Computed values

According to DFT-r2SCAN, VAs2 in C2/m has a calculated band gap of 0.0 eV.

At the HSE06+D3 level, double perovskite Ba2ScTaO6 in Fm-3m shows a calculated band gap of 4.8 eV. In the lab, it shows a band gap of 4.66 eV (powder, diffuse reflectance).

At the DFT-r2SCAN level, Th3GeC in Cmcm shows a calculated band gap of 0.0 eV.

At the DFT-HSE06 level, KMgP in P4/nmm shows a calculated band gap of 2.5 eV.

At the DD-r2SCANH with spin-orbit coupling level, Cs2LiPS4 in C2 shows a calculated band gap of 5.4 eV.

At the DFT-HSE06 level, Ba4Hf3PoO12 in P4/mbm shows a calculated band gap of 2.0 eV.

At the DFT-HSE06 level, ZnGaBS4 in I-4 shows a calculated band gap of 3.7 eV.

According to DFT-HSE06, KAg3S2 in P-3m1 has a calculated band gap of 2.4 eV.

According to DFT-r2SCAN, K2NbO3(OH) in P1 has a calculated band gap of 2.8 eV.

According to DFT-HSE06, cesium diiodobromide in R3m has a calculated band gap of 2.6 eV.

At the DFT-HSE06 level, PbGeTeO6 in P312 shows a calculated band gap of 3.5 eV.

At the r2SCAN+D4 level, Ta2O3BrCl3 in Cm shows a calculated band gap of 2.9 eV.